Simulation summary

With rev-vdW-DF2, we obtain for monoclinic Sn3S2Se [C2/m] (+1% axial strain in the [001] direction) a cell volume per atom of 25.2 Å³ per atom.
With PBEsol, we obtain for Li5SbO5 [C2/m] (+3% uniaxial strain along [001], other dimensions held) an E_strain of 4.914 meV atom⁻¹ and a uniaxial stress σ (positive in tension) of 5.746 GPa.
With GFN1-xTB (tight binding), we obtain for WMoS3Se [P3m1] (-2.4% uniaxial strain along [0001]) an E_strain of 3.003 meV atom⁻¹ and a uniaxial stress σ (positive in tension) of -2.418 GPa.
With PET-OMat-S (machine-learned potential), we obtain for NbW3Si8 [Immm] a bulk modulus B0 of 204 GPa.
Calculations on tetragonal Na4PtO4 [I4/m] with SevenNet-0 (machine-learned potential) yield an E_f of -1.19 eV per atom.
With MS2, we obtain for monoclinic Pd2Ni2GeSi3 [Pm] a calculated Eg of 0.00 eV.
Calculations on Sr2BiNbO6 [P4/mmm] with SevenNet-l3i5 (machine-learned potential) yield an E_f of -2.22 eV per atom.
With SCAN, we obtain for trigonal ReWS2Se2 [P3m1] (6 GPa) a calculated Eg of 0.00 eV.
Calculations on Co2HfSi2 [I4/mmm] (-1.2% biaxial strain in the (001) plane) with PBEsol yield a strain perpendicular to the (001) plane of 0.913 %.
With HSE06@PBE, we obtain for rhombohedral Ga2TeSe [R3m] (ε_biax = -2% in the (0001) plane) a calculated Eg of 1.05 eV. Measurements on GaTe0.5Se0.5 (alloy, monoclinic, C2/m) find a band gap of 1.8 eV (nanostructure, photoluminescence).
Calculations on tetragonal RbK2Mn2F7 [I4/mmm] (ε_biax = +1.5% in the (001) plane) with r2SCAN (remark: not the ground state) yield a net magnetization of 0.83 Bohr magnetons per atom.
Calculations on monoclinic Cu2CoSnTe4 [C2] with TPSS yield a calculated Eg of 0.00 eV.
Calculations on hexagonal LuPbAsI2 [P-6m2] with rVV10 yield an E_f of -0.60 eV per atom.
With PBEsol, we obtain for rhombohedral CaSrNF [R3m] (biaxially strained by +1% in the (0001) plane, cell otherwise fixed) a lowest ω_opt(Γ) (< 0 if imaginary) of 113.8 cm⁻¹, a mean electronic dielectric constant ε∞ of 4.614 and a static refractive index n(0) averaged over directions of 2.148.
With PBE, we obtain for gamma-TeO2 [P212121] (+2% biaxial strain in the (100) plane) a hole effective mass (harmonic mean over directions) of 3.362 m₀, an E_strain of 1.130 meV atom⁻¹ and an avg. in-plane stress (+ = tension) of 0.756 GPa.
Calculations on Au [Fm-3m] with MACE-MPA-0 (machine-learned potential) yield a G_VRH of 19.48 GPa, a Hill Young's modulus EH of 55.76 GPa, a single-crystal elastic constant C11 of 151.0 GPa, a single-crystal elastic constant C12 of 127.2 GPa, a single-crystal elastic constant C44 of 27.16 GPa and a νH of 0.431. Experiment gives it a shear modulus of 28 GPa (fcc, 293 K), a Young's modulus of 78.5 GPa (300 K), a C11 of 192.44 GPa (single crystal, 296.5 K), a C12 of 157 GPa (single crystal, 298 K, adiabatic), a C44 of 42 GPa (fcc, 298 K) and a Poisson's ratio of 0.42 (hard drawn).
Calculations on monoclinic HfTi3N4 [C2/m] with WC yield a calculated Eg of 0.00 eV.
Calculations on diamond cubic elemental silicon with PBEsol (remark: doubtful: it includes the strain energy of another functional's geometry) yield an energy difference ΔE with respect to the C2/m phase of -70.86 meV atom⁻¹.
With PBE+D3(BJ), we obtain for 1T-stannic selenide (ε_biax = +1.2% in the (0001) plane) an E_strain of 2.333 meV atom⁻¹ and an avg. in-plane stress (+ = tension) of 1.258 GPa.
Calculations on trigonal In3GaSe2S2 [P3m1] with PET-OMat-S+D3(BJ) (machine-learned potential) (remark: without LO-TO splitting) yield a highest Γ-point phonon frequency of 286 cm⁻¹.
Calculations on tetragonal CsKMnF4 [I4mm] with r2SCAN yield a hole effective mass (harmonic mean over directions) of 1.276 m₀ and a highest spin moment of any atom of 4.611 μ_B.
With MACE-MPA-0 (machine-learned potential), we obtain for LaYAl2O6 [Imm2] (remark: without LO-TO splitting) a highest Γ-point phonon frequency of 725 cm⁻¹.
With Stillinger-Weber (force field), we obtain for Cd4Te3Se [P-43m] (+3% biaxial strain in the (111) plane, other dimensions held) a lowest ω_opt(Γ) (< 0 if imaginary) of 75.17 cm⁻¹.
With HSE06, we obtain for monoclinic Pb8S3Se5 [Pm] (biaxially strained by +1.6% in the (001) plane, cell otherwise fixed) a calculated Eg of 0.95 eV.
Calculations on trigonal InGa3TeSe3 [P3m1] with PBE+D3(BJ) yield an E_f of -0.45 eV per atom.
Calculations on a 2D sheet of SnSSe (same cell size and shape as WSSe) with PBE yield a DOS within ~0.2 eV of EF of 0.250 states/eV per atom.
Calculations on Ag3VO4 [C2/c] (+3% biaxial strain in the (001) plane) with PET-MAD-S 1.6 (machine-learned potential) yield a cell volume per atom of 14.9 Å³ per atom. When unstrained Ag3VO4 (C2/c) is measured, the volume is 14.55 Å³/atom (153 K, diffraction).
Calculations on rhombohedral Ni3Cu3Al2 [R-3m] with r2SCAN yield a DOS within ~0.2 eV of EF of 0.463 states/eV per atom.
With PET-MAD-S 1.6 (machine-learned potential), we obtain for NiMoAl10 [P312] (-0.5% biaxial strain in the (0001) plane) an E_strain of 0.529 meV atom⁻¹ and an avg. in-plane stress (+ = tension) of -1.154 GPa.
With PBE+D3, we obtain for cubic lanthanum aluminium oxide (ε = +3% along [110], all other strain components zero) a hole effective mass (harmonic mean over directions) of 0.925 m₀, an E_strain of 11.26 meV atom⁻¹ and a uniaxial stress σ (positive in tension) of 10.64 GPa.
With r2SCAN, we obtain for rhombohedral Ta2CSi [R-3m] a unit cell dimension a of 3.139 Å, a unit cell dimension c of 19.73 Å, a calculated density of 11.89 g/cm3 and an average nearest-neighbor distance ⟨dNN⟩ of 2.321 Å.
Calculations on monoclinic AlB4N4As [Cm] with GFN1-xTB (tight binding) yield a lowest ω_opt(Γ) (< 0 if imaginary) of 49.83 cm⁻¹.